First-principles data

According to HSEsol, Mg₂GeSiN₄ in Pc, No. 7 ([100]–[010] shear strain: +4.5%) has a computed E_g^dir of 4.978 eV.
At the HSE06 hybrid DFT level, a two-dimensional (2D) nanosheet of SnGeSe₂ (-1% uniaxial strain along the shortest lattice vector) (remark: doubtful: the k-points may have missed a band edge, or a crossing of bands) shows a computed E_g^dir of 1.714 eV.
According to GW (G0W0 from PBE), Ba2LaTaO6 in Fm-3m has a computed E_g^dir of 4.850 eV.
According to HSE06@PBE, ZnAl₆SiN₈ in Pm, No. 6 ((010) plane strained biaxially by -0.75%) has a computed E_g^dir of 5.247 eV.
According to HSE06 hybrid DFT, Cd₄S₃Se in Amm2, No. 38 (under uniaxial strain of +3% in the [010] direction) has a computed E_g^dir of 1.747 eV.
According to rev-vdW-DF2, ReNCl₄ (rhenium nitride tetrachloride) in I4, No. 79 (under uniaxial strain of +2.4% in the [001] direction) has a computed E_g^dir of 1.114 eV.
At the HSE03 level, LiBiZr2O6 in P4/mmm (on the lattice of LiBiGe2O6) shows a computed E_g^dir of 3.857 eV.
According to WC, Cs2LiScCl6 in R-3m (+3.6% biaxial strain in the (10-10) plane, other dimensions held) has a computed E_g^dir of 3.799 eV.
According to SCAN, TlGaTi₂S₆ in Pmm2, No. 25 ((001) plane strained biaxially by -0.8%) has a computed E_g^dir of 0.897 eV.
According to HSE06@PBE, LuAlO₃ (lutetium orthoaluminate) in C2/m, No. 12 (P = 6 GPa) has a computed E_g^dir of 6.198 eV.
At the GLLB-SC level, Al₂SiO₅ in Cmcm, No. 63 shows a computed E_g^dir of 9.334 eV. Experimentally, Al2SiO5 (Pnma) has a band gap of 9.1 eV (single crystal, XPS valence edge plus core-level electron energy loss onset).
According to RPBE+D3, willemite-II trisilicon tetranitride has a computed E_g^dir of 4.393 eV. Experiment gives Si3N4 (c (cubic), Fd-3m) a band gap of 4.8 eV.